Calculated properties

| Crystal | Space group | System | observed | Theory | Result |
|---|---|---|---|---|---|
| ScCrO3 | Pnma | - | ordered moment 2.7 μB (for Cr, at 1.5 K, by neutron diffraction, on a powder) | r2SCANh | largest atomic moment 2.37 μB; magnetisation 0.00 T; lead of parallel spins over the best other order -17 meV per magnetic atom |
| Ag₂CuPSe₄ | I4̄ | Ga interstitial | - | the study of a defect (r2SCAN, against HSE06's band edges) | defect's formation energy in mid-gap, under the growth that favours it 2.62 eV; interstitial's formation energy in mid-gap, from its element 0.77 eV |
| TiPtAl | P6₃/mmc | - | - | DFT (r2SCAN) | formation energy -0.98 eV per atom |
| La₇Ag₈ZrO₁₆ | Cm | - | - | DFT (r2SCAN) | shear modulus 22 GPa; Young's modulus 61 GPa |
| La₄Zn₂N | C2/m | neutral N vacancy | - | DFT (r2SCAN) | change of the net moment by a vacancy 0.00 μB |
| CdIn4As4Se | R3m | (11-23) surface | - | r2SCAN+rVV10 | surface energy 0.74 J/m² |
| BaMg₃Ga | I4mm | - | - | DFT (r2SCAN) | net magnetic moment 0.00 μB per atom |
| Sb4AsTe7 | P-3m1 | - | - | r2SCAN+rVV10 | volume 31.5 Å³ per atom |
| Y₂O₂(O₂) | C2/m | H interstitial | - | derived from HSE06, and from the study of a defect (r2SCAN, against HSE06's band edges) | formation energy of H⁺ at hydrogen's donor level 0.87 eV |
| Pd4SiSb | Pnma | - | - | r2SCANh | density 10.01 g/cm³; energy above competing phases 53 meV/atom |
| Ag₈In₇WTe₈Se₈ | C2 | - | - | r2SCAN+rVV10 | formation energy -0.29 eV per atom |
| PrBeN (101) | Cmcm | - | - | r2SCAN+rVV10 | surface energy 1.21 J/m² |
| Ag₂Te₃S | Cc | - | - | r2SCAN+rVV10 | net magnetic moment 0.00 μB per atom |
| RbAg₂SbS₄ | P3₂21 | neutral S vacancy | - | DFT (r2SCAN) | change of the net moment by a vacancy 0.00 μB |
| Y₃ZrO₆ | R3̄ | - | - | r2SCAN+rVV10 | bulk modulus 156 GPa |
| W4GaC2 | Cmcm | - | - | DFT (r2SCAN) | theoretical band gap 0.00 eV |